Compound & Symmetry & Case & Method & Result & experiment \\
\hline
La$_{5}$Sb$_{3}$ & P6$_{3}$/mcm & - & DFT (PBE) & E$_{form}$ -1.01 eV atom⁻¹ & formation enthalpy = -853.7 kJ/mol (300 K, direct-reaction isoperibol calorimetry) \\
tungsten dibromide dioxide & Pmma & uniaxially strained by +1% along [100] & rev-vdW-DF2 & first-shell O bond distance (max.) 1.913 angstrom; mean strain normal to the load axis -0.195 % & - \\
ordered SrHf$_{0.5}$Ti$_{0.5}$O$_{3}$ & P4/mmm & - & DFT (PBEsol) & Hill shear modulus 110.0 GPa; Hill-averaged Young's modulus 274.1 GPa; elastic stiffness constant C$_{11}$ 322.6 GPa; elastic stiffness constant C$_{12}$ 129.1 GPa; elastic stiffness constant C$_{13}$ 88.28 GPa & - \\
PbRu$_{2}$NbO$_{6}$ & P4/mmm & - & rVV10 & theoretical electronic band gap 0.00 eV & - \\
B1 germanium carbide & - & (001) in-plane biaxial strain of -1.5% & PET-OMat-S (machine-learned potential) & frequency of the lowest Γ-point optical mode (negative values denote imaginary frequencies) -87.29 1/cm & - \\
ordered CuIn$_{0.5}$Ga$_{0.5}$O$_{2}$ & C2/m & - & DFT (r2SCAN) & E$_{form}$ -1.39 eV atom⁻¹ & - \\
ordered Sn$_{1.5}$Ge$_{1.5}$N$_{4}$ & R3 & (0001) in-plane biaxial strain of +1.6% & HSE06@PBE & theoretical electronic band gap 0.99 eV & - \\
Ga4Sb3Bi & Cm & Cm order with 46% unlike pairs & vdW-DF2 & E$_{form}$ -0.12 eV atom⁻¹ & - \\
Co3GeSi4 & R3 & - & DFT (PBEsol) & electronic density of states near the Fermi level (within about 0.2 eV) 0.639 states/eV per atom & - \\
CdIn$_{2}$Se$_{2}$Te$_{2}$ & C2 & uniaxially strained by +3% along [100], zero transverse strain & DFT (LDA) & electron effective mass m* 0.08 m_0 & - \\
Mg$_{4}$As$_{2}$O$_{9}$ & P-3c1 & - & PET-MAD-S 1.6 (machine-learned potential) & elastic stiffness constant C$_{44}$ 79.92 GPa; ν$_{VRH}$ 0.250; longitudinal wave velocity of the polycrystalline aggregate 8.108 km/s; v$_{t}$ (polycrystal) 4.680 km/s; Debye temperature derived from elastic moduli 723.6 K & - \\
S1 Se1 Te1 Zn3 & P3m1 & - & DFT (PBEsol) & E$_{form}$ -0.34 eV atom⁻¹ & - \\
GaBNAs & P-6m2 & external pressure of 0.5 GPa & r2SCAN+D3(BJ) & unit cell dimension a 3.264 angstrom; lattice parameter c 7.398 angstrom; crystallographic density D$_{x}$ 4.123 g/cm3; average nearest-neighbor distance 1.884 angstrom & - \\
Li$_{6}$CoSb$_{2}$ & P-62m & - & DFT (LDA) & total magnetic moment per atom 0.11 μB per atom & - \\
YTlBr$_{4}$ & Cmmm & uniaxially strained by +2.25% along [001], zero transverse strain & MS2 & theoretical electronic band gap 3.30 eV & - \\
HfZr3CN3 & R3m & - & DFT (PBEsol) & theoretical electronic band gap 0.00 eV & - \\